Task: estimate the PBE result for RuCoNi₂Al₅ intermetallic [Pmm2].
Answer: net magnetization 0.24 μ_B/atom

Experimentally, GaP (F-43m) has a shear modulus of 56.5 GPa, a Young's modulus of 140 GPa, a Poisson's ratio of 0.31 (single crystal) and a Knoop hardness of 8.24 GPa.
Q: What does PBE give for GaP (gallium phosphide) [R3̄m]?
A: The G_VRH is 49.99 GPa, the aggregate Young's modulus Y (VRH) is 120.9 GPa, the energy difference ΔE with respect to the zincblende phase is 129.4 meV per atom, the ν_VRH is 0.209 and the empirical-model Hv is 7.549 GPa.

Q: What does rev-vdW-DF2 give for ZrSi3C2Ge2 [P3m1]?
A: The DOS near EF (about ±0.2 eV) is 0.302 states/eV per atom.

Q: What does r2SCAN give for ScPb2NbO6 [Pmm2]?
A: The unit cell dimension a is 4.018 Å, the unit-cell parameter b is 8.089 Å, the c lattice constant is 4.284 Å, the density ρ is 7.731 g/cm3 and the mean nearest-neighbour distance is 2.040 Å.

Task: estimate the PBEsol result for Ca₂SnSb (calcium tin antimonide) [Amm2] (+0.8% biaxial strain in the (010) plane).
Answer: distance from Ca to its farthest first-shell neighbor 3.227 Å and εzz (z normal to the (010) plane) -0.519 %

Q: What does LDA give for Sn9Si7 [Cm] (+1.2% biaxial strain in the (001) plane)?
A: The total energy per atom referenced to zero strain is 2.463 meV per atom and the average of the two in-plane principal stresses (tension taken as positive) is 1.211 GPa.

Q: What does PET-OMAD-S (machine-learned potential) give for TiSn₅N₈ (titanium tin nitride) [F4̄3m]?
A: The G_VRH is 100.1 GPa, the aggregate Young's modulus Y (VRH) is 254.4 GPa, the second-order elastic constant C11 is 291.5 GPa, the second-order elastic constant C12 is 131.9 GPa and the second-order elastic constant C44 is 116.4 GPa.

Task: estimate the HSE06 result for a 2D slab of ordered AlTe₀.₅Se₀.₅ (on the lattice of Ga2TeSe).
Answer: theoretical bandgap 2.48 eV

Q: What does optB88-vdW give for PtSeTe [P3m1]?
A: The enthalpy of formation is -0.33 eV per atom.

Task: estimate the GFN1-xTB (tight binding) result for ordered Ge₀.₉₃₇₅Si₀.₀₆₂₅ [Pm] (at 2 GPa).
Answer: theoretical bandgap 0.00 eV

Q: What does WC give for Co7Cu [C2/m] (+1% uniaxial strain along [001])?
A: The DOS near EF (about ±0.2 eV) is 1.083 states/eV per atom, the spin polarization near the Fermi level is -71.96 % and the max. atomic spin moment ms is 1.670 μB.

Q: What does GW (G₀W₀@PBEsol) give for Pb₂In₂Se₅ (lead indium selenide) [P3̄m1] (on the lattice of Pb2Bi2Se5)?
A: The theoretical bandgap is 0.61 eV.

Experimentally, InPS4 (I-4) has a band gap of 3.44 eV.
Q: What does r2SCAN give for InPS₄ [I4̄]?
A: The theoretical bandgap is 2.76 eV.

Q: What does mBJ give for delafossite AgTaN₂ (+1% biaxial strain in the (0001) plane)?
A: The mh* (harmonic average over directions) is 0.441 mₑ.

Task: estimate the PBE result for ZnSnN₂ (zinc tin nitride) [P3m1] (on the lattice of ZnGeN2).
Answer: lowest zone-center optical phonon frequency (negative if imaginary) 63.76 1/cm

Q: What does rSCAN give for VGe₂Sb [P3m1] (remark: doubtful: it includes the strain energy of another functional's geometry)?
A: The enthalpy of formation is 0.31 eV per atom.

Task: estimate the PBEsol result for GaB₃SbP₃ [R3m].
Answer: unit cell dimension a 7.000 Å, c lattice constant 8.493 Å, density ρ 4.379 g/cm3 and mean nearest-neighbour distance 2.085 Å

Q: What does WC give for HfZrN2 [P-6m2] (-0.5% uniaxial strain along [1-100])?
A: The DOS near EF (about ±0.2 eV) is 0.265 states/eV per atom.

Q: What does rSCAN give for Nb₃Sn (niobium-tin) [Pm3̄m] (-1.5% biaxial strain in the (111) plane)?
A: The DOS near EF (about ±0.2 eV) is 0.924 states/eV per atom and the mean Fermi speed is 3.116 10⁵ m/s.

Task: estimate the PBEsol result for TiNiAl2 [I4/mmm] (+1.5% uniaxial strain along [001]).
Answer: net magnetization 0.02 μ_B/atom

Task: estimate the r2SCAN result for MoVSn₂Se₈ (molybdenum vanadium tin selenide) [P2/m].
Answer: DOS near EF (about ±0.4 eV) 0.534 states/eV per atom

Task: estimate the optB88-vdW result for FeC₂N₂S₂ [P1̄] (remark: doubtful: it includes the strain energy of another functional's geometry).
Answer: enthalpy of formation 0.00 eV per atom

Q: What does PBE give for MgSnN₂ (magnesium tin nitride) [P3m1]?
A: The average volume per atom is 14.5 A^3/atom.

Task: estimate the MACE-MPA-0 (machine-learned potential) result for TiTaMoCo9 [P4mm] (remark: without LO-TO splitting).
Answer: top zone-centre optical mode 270 1/cm